DFT results

an optimally tuned hybrid with spin-orbit coupling run on PbSn5O12 (space group Cmmm) finished: theoretical electronic band gap = 2.85 eV
G0W0 with spin-orbit coupling run on In2HgTe3Se (space group P2_12_12_1) finished: theoretical electronic band gap = 0.88 eV
HSE run on gallium vanadate (space group P3_121) finished: theoretical electronic band gap = 5.10 eV
r²SCAN run on Be3Ni (space group I4/mmm) finished: theoretical electronic band gap = 0.00 eV
HSE run on Na4Ga3Ti3O12Cl (space group P-43n) finished: theoretical electronic band gap = 6.05 eV
HSE run on MgAs2 (space group I4_122) finished: theoretical electronic band gap = 1.50 eV
DD-r2SCANH run on Al2MgSiN4 (space group P2_1) finished: theoretical electronic band gap = 6.53 eV
r²SCAN run on GaAl2C (space group R-3m) finished: theoretical electronic band gap = 0.00 eV
r²SCAN run on PbNi2Dy2Sb (space group P-4m2) (remark: 4f levels left out) finished: theoretical electronic band gap = 0.00 eV
HSE run on Si4TeO11 (space group R-3c) finished: theoretical electronic band gap = 5.25 eV
HSE run on PtOsP4 (space group P2_1) finished: theoretical electronic band gap = 1.17 eV
r²SCAN run on Ni2SrAs4 (space group I4/mmm) finished: theoretical electronic band gap = 0.00 eV
G0W0 with spin-orbit coupling run on spinel magnesium orthogermanate finished: theoretical electronic band gap = 6.56 eV [observed: Mg2GeO4 (spinel, Fd-3m): optical gap = 5.1 eV (film, spectroscopic ellipsometry)]
HSE run on AlNaSbAs3 (space group Pnma) finished: theoretical electronic band gap = 0.57 eV
r²SCAN run on FeMnTi2 (space group Fm-3m) finished: theoretical electronic band gap = 0.00 eV
HSE run on LuInN2 (space group P3m1) finished: theoretical electronic band gap = 1.75 eV
TASK run on LiMg2TaN3F (space group Amm2) finished: theoretical electronic band gap = 1.20 eV
r²SCAN run on SnZn3Sb4 (space group I-42m) finished: theoretical electronic band gap = 0.00 eV
HSE run on Bi2Ti4O11 (space group C2/c) finished: theoretical electronic band gap = 3.60 eV [observed: optical gap = 3.24 eV (monoclinic, powder, UV-Vis diffuse reflectance)]
HSE run on π-SnSe (space group P213) finished: theoretical electronic band gap = 1.65 eV [observed: SnSe (cubic pi-SnS type, 64 atoms per cell, P213): band gap = 1.28 eV (nanostructure, UV-vis-NIR absorption)]
GW (G0W0 from r2SCAN) run on aluminum nitride (space group P6_122) finished: theoretical electronic band gap = 2.54 eV [observed: AlN (phase not stated): band gap = 6.2 eV (298 K, second group's measurement, ±0.1 eV, optical absorption)]
HSE run on beryllium hydride (space group P4_2/mnm) finished: theoretical electronic band gap = 4.42 eV
HSE run on In2Rb2TeS3 (space group C2/c) finished: theoretical electronic band gap = 2.72 eV
r²SCAN run on ScY5La6O18 (space group P2_1/c) finished: theoretical electronic band gap = 4.79 eV